Calculated properties

We ran r²SCAN on MgZnHg4S5Se (Cm) and found that its V/N is 24.8 Å3/atom. We ran r²SCAN on B2 MgSc (Pm-3m) and found that its V/N is 23.3 Å3/atom. When BaAu2Zn2 (I4/mmm) is calculated with SOGGA, the V/N is 21.8 Å3/atom. When H3SBr (R3m) (-1.5% uniaxial strain along [1-100]) is calculated with HSE06+D3, the V/N is 15.8 Å3/atom. We ran mBEEF on Hg2MgTe3 (Imm2) and found that its V/N is 34.4 Å3/atom. When CsRbSb2F8 (C2) is calculated with SevenNet-l3i5+D3(BJ) (machine-learned potential) (remark: doubtful: it relaxed to a cell whose proportions differ from the given one's by over 8%), the V/N is 19.7 Å3/atom. We ran PBEsol on RuCoPbO6 (P312) and found that its V/N is 12.1 Å3/atom. When CaIrRuSn2 (I-4m2) is calculated with HISS+SOC, the V/N is 21.5 Å3/atom. We ran PBEsol on Cd2STe (I41/amd) and found that its V/N is 23.4 Å3/atom. We ran PET-OMAD-S (machine-learned potential) on Zr4PdAg (I422) and found that its V/N is 20.0 Å3/atom. When alpha-quartz silica (P3_221) (ε_biax = +2% in the (0001) plane) is calculated with PET-OMAD-S (machine-learned potential), the V/N is 13.3 Å3/atom. As measured, unstrained SiO2 (P3221) has a volume of 12.54 Å³/atom (diffraction). When W8SiGe3 (P422) is calculated with PBEsol, the V/N is 14.9 Å3/atom.